Calculations on rhombohedral GaF<sub>3</sub> with r2SCAN0 yield a calculated minimum vertical gap between the valence and conduction bands of 9.38 eV. When it is measured, the band gap is 9.8 eV.
With DFT (LDA), we obtain for filled skutterudite EuRu<sub>4</sub>Sb<sub>12</sub> a net magnetization of 0.38 Bohr magnetons per atom. Experiment gives it a saturation moment per atom of 0.3647 μB (polycrystal, 2.1 K, magnetisation).
With DFT-r2SCAN, we obtain for rock-salt NaF (Fm-3m) an ε<sub>inf</sub> of 1.81. In experiments on it, the electronic permittivity is 1.74 (rocksalt, long-wavelength electronic).
With rVV10, we obtain for skutterudite CoAs<sub>3</sub> (Im-3, No. 204) a bulk elastic modulus of 104 GPa. In experiments on CoAs3 (Im-3), the bulk modulus is 101 GPa (skutterudite).
With revPBE, we obtain for NaFeO<sub>2</sub> (Pna2<sub>1</sub>, No. 33) a local spin moment on Fe of 3.29 μ_B. When NaFeO2 (Pna21) is measured, the ordered moment is 4.2 μB (β, for Fe, 290 K).
With BLYP, we obtain for Ba2YCu3O7 (Pmmm) a C<sub>33</sub> of 98.4 GPa, a C<sub>44</sub> of 42.4 GPa and a C<sub>66</sub> of 75.7 GPa.
With DFT-HSE06, we obtain for TlPbI3 (Cmcm) a calculated VBM–CBM gap of 2.86 eV. In the lab, it shows a band gap of 2.3 eV (indirect).
Calculations on Sr (Fm-3m) with DFT-PBE yield a v<sub>L</sub> of 2.73 km s⁻¹, a transverse sound velocity v<sub>t</sub> of 1.56 km s⁻¹ and a Debye temperature (Θ<sub>D</sub>) of 128 K. Experimentally, it has a longitudinal speed of sound of 2760 m/s, or 2.76 km/s (fcc, 298 K), a transverse speed of sound of 1.45 km/s and a Debye temperature of 148 K (calorimetric, low temperature).
With rVV10, we obtain for hauerite (MnS<sub>2</sub>) (Pa-3, No. 205) an aggregate shear modulus of 97.3 GPa, a Young's modulus of a randomly oriented polycrystal of 234 GPa, an isotropic Poisson's ratio of 0.200, a C<sub>11</sub> of 321 GPa, a C<sub>12</sub> of 34.3 GPa and a C<sub>13</sub> of 34.3 GPa.
Calculations on zircon-type YbVO<sub>4</sub> with optB86b-vdW yield a local spin moment on Yb of 0.82 μ_B.
Calculations on L21 Ni<sub>2</sub>HfAl with rVV10 yield a cell parameter a of 6.115 Å. As measured, it has a = 6.08 Å.
With vdW-DF3-opt2, we obtain for sulvanite Cu<sub>3</sub>NbSe<sub>4</sub> a cell parameter a of 5.624 Å. As measured, it has a = 5.638 Å (X-ray diffraction).
With LAK, we obtain for In(OH)<sub>3</sub> (R-3, No. 148) a ΔH<sub>f</sub> of -1.45 eV/atom. In experiments on In(OH)3 (Im-3), the formation enthalpy is -895 kJ/mol, or -1.33 eV/atom (298 K).
With r2SCANh, we obtain for GdScS<sub>3</sub> (Pnma, No. 62) (remark: in its own antiferromagnetic order) a net magnetization of 0.00 Bohr magnetons per atom.
Calculations on NaCl-type TmTe (valence configuration includes 4f) with PBE+U yield a static dielectric constant ε<sub>0</sub> of 14.7. Experimentally, it has a static permittivity of 7.2.
With rVV10, we obtain for wurtzite CdSe (P6<sub>3</sub>mc, No. 186) a ΔH<sub>f</sub> of -0.57 eV/atom. Experiment gives it a formation enthalpy of -136.4 kJ/mol (α, 298.15 K, emf).
With HSE06+D3, we obtain for K<sub>4</sub>Nb<sub>2</sub>S<sub>11</sub> (Pca2<sub>1</sub>, No. 29) a cell parameter a of 12.911 Å, a b-axis length of 7.303 Å and a c-axis length of 17.576 Å. As measured, it has a = 13.107, b = 7.471, c = 17.966 Å (293 K, diffraction, on the paper's own axes).
Calculations on α-Y with PBE0 yield a Debye temperature (Θ<sub>D</sub>) of 281 K. Experiment gives it a Debye temperature of 268 K (calorimetric, low-temperature specific heat).
With PBE+D3, we obtain for delafossite CoPdO<sub>2</sub> (R-3m, No. 166) a C<sub>33</sub> of 540 GPa, a C<sub>44</sub> of 57.8 GPa and a C<sub>66</sub> of 98.3 GPa.
Calculations on RbSb (P2<sub>1</sub>2<sub>1</sub>2<sub>1</sub>, No. 19) (lattice parameters and atomic positions from r2SCAN+rVV10) with DFT-HSE06 yield a calculated VBM–CBM gap of 1.12 eV. When RbSb (P212121) is measured, the band gap is 0.88 eV.
With DFT-HSE06, we obtain for MnSn<sub>2</sub> (I4/mcm, No. 140) a local spin moment on Mn of 4.13 μ_B. Measurements on MnSn2 (I4/mcm) find an ordered moment of 2.3 μB (tetragonal, for Mn, neutron diffraction).
With revTPSS, we obtain for cubic BN a ΔH<sub>f</sub> of -1.19 eV/atom. Measurements on it find a formation enthalpy of -266.1 kJ/mol, or -1.379 eV/atom (cubic (c-BN), 298 K).
Calculations on α-FeP<sub>4</sub> with AM05 yield a cell parameter a of 4.559 Å, a b-axis length of 13.525 Å, a c-axis length of 6.930 Å and an angle β between lattice vectors a and c of 101.46 deg.
Calculations on Na2CdGe2S6 (Cc) with PBE+D3 yield a calculated VBM–CBM gap of 2.25 eV.